CuSnO3 (R-3) by DFT (LDA) -> magnetic moment 0.20 μB per atom
ordered Ga$_{0.5}$Al$_{0.5}$P (#156), pressurized to 1 GPa by DFT-PBE (remark: without LO-TO splitting) -> highest zone-center phonon 432 cm⁻¹
MnCo$_3$ (#166) by DFT-r2SCAN -> density of states within about 0.2 eV of the Fermi level 0.588 states/eV per atom, mean Fermi velocity 4.845 10⁵ m/s, spin polarisation near the Fermi level -50.44 %, largest spin moment on one atom 3.440 μB; vs lab value: Co0.75Mn0.25 (alloy, Fm-3m): ordered moment = 0.6 μB (for Co, average moment)
spinel Sn$_3$N$_4$ by MACE-MPA-0 (machine-learned potential) -> bulk modulus 163 GPa; vs lab value: bulk modulus = 158 GPa (powder, high-pressure X-ray diffraction in argon)
SrScGeH (#187) by DFT-PBEsol -> bulk modulus 54 GPa
Na$_2$MnNiF$_6$ (#148) by PBE+U -> largest spin moment on one atom 4.660 μB
Sn$_3$ZrSe$_6$Te$_2$ (#6) by r2SCAN+rVV10 -> density of states within about 0.4 eV of the Fermi level 0.187 states/eV per atom
TaWTe8 (P422), -1.5% uniaxial strain along [001] by SevenNet-0 (machine-learned potential) (remark: doubtful: it relaxed to a cell whose proportions differ from the given one's by over 8%) -> energy relative to the unstrained cell 0.390 meV/atom, uniaxial stress, positive in tension -0.254 GPa